Simulation summary

Li2In2GeSe6 [Cc]; MS2; cell length a: 12.793 Å; unit-cell edge length b: 7.495 Å; c-axis length: 12.712 Å; lattice angle β: 109.73 degrees; vs measured: a = 12.723, b = 7.453, c = 12.67 Å (single crystal, 296 K, single-crystal diffraction, on the paper's own axes)
SnZrS3 [Pnma, no. 62]; DFT-LDA; cell length a: 9.065 Å; unit-cell edge length b: 3.663 Å; c-axis length: 13.399 Å; vs measured: a = 9.188, b = 3.717, c = 13.839 Å (295 K, diffraction, on the paper's own axes)
ferberite (WFeO4) [P2/c, no. 13]; optB88-vdW; cell length a: 4.683 Å; unit-cell edge length b: 5.708 Å; c-axis length: 4.971 Å; lattice angle β: 89.32 degrees; vs measured: a = 4.742, b = 5.716, c = 4.971 Å (single crystal, 300 K, single-crystal XRD, on the paper's own axes)
InSmBa2Se5 [Cmc21, no. 36]; hybrid DFT (HSE06); cell length a: 4.309 Å; unit-cell edge length b: 19.131 Å; c-axis length: 13.442 Å; vs measured: a = 4.287, b = 18.805, c = 13.25 Å (153 K, diffraction, on the paper's own axes)
Tl2Hg3Se4 [C2/c]; hybrid DFT (HSE06); cell length a: 12.485 Å; unit-cell edge length b: 6.928 Å; c-axis length: 13.964 Å; lattice angle β: 113.14 degrees
WOCl4 [I4, no. 79]; revPBE+D3 (remark: D3 may have made this false); cell length a: 8.398 Å; c-axis length: 3.944 Å; vs measured: a = 8.48, c = 3.995 Å (crystal structure determination)
A15 SnNb3; r2SCANh; cell length a: 5.293 Å; vs measured: a = 5.29 Å (powder, 288 K, pulverized single crystal, X-ray diffraction)
Cs2CdGe3Se8 [P212121]; DFT (r2SCAN); cell length a: 7.801 Å; unit-cell edge length b: 13.185 Å; c-axis length: 17.975 Å; vs measured: a = 7.705, b = 12.682, c = 17.821 Å (293 K, diffraction, on the paper's own axes)